Simulation summary

At the r²SCAN level, Hf6Co16Si7 (Fm-3m) shows a V/N of 12.4 Å³/atom.
According to r²SCAN, triclinic Sr₂NiTeO₆ (P1̄, #2) has a V/N of 12.4 Å³/atom. In the lab, Sr2NiTeO6 (C2/m) shows a volume of 12.34 Å³/atom (diffraction).
At the r²SCAN level, rhombohedral HfZr₂Fe₉ (R3̄m, #166) shows a V/N of 14.2 Å³/atom.
According to r²SCAN, TiPd2 (I4/mmm) has a V/N of 15.2 Å³/atom.